V2S3Se (Pm), on the lattice of Mo2S3Se | HSE06+D3(BJ) | total magnetic moment per atom: 0.33 μB/atom
CoPt3Ni4 (P4/mmm, No. 123) | PBEsol+SOC | total magnetic moment per atom: 0.62 μB/atom
L12-ordered CoPt3, +3.6% shear strain between [110] and [001] | DFT (PBEsol) | total magnetic moment per atom: 0.71 μB/atom [observed: unstrained Co0.25Pt0.75 (Pm-3m): saturation moment per atom = 0.7 μB]
TaCo5 (Cmmm, No. 65), on the lattice of TaRh5 | WC | total magnetic moment per atom: 1.03 μB/atom
NiCoS2 (P-4m2, No. 115), +1.5% uniaxial strain along [100] | rVV10+SOC | total magnetic moment per atom: 0.01 μB/atom
Mo2CoPt5 (Amm2, No. 38) | DFT (PBEsol) | total magnetic moment per atom: 0.08 μB/atom
CoNi8 (I4/mmm) | DFT (r2SCAN) | total magnetic moment per atom: 0.87 μB/atom
orthorhombic CuGeO3 (Pmma), -0.5% biaxial strain in the (001) plane | PBEsol+SOC (remark: not the ground state) | total magnetic moment per atom: 0.20 μB/atom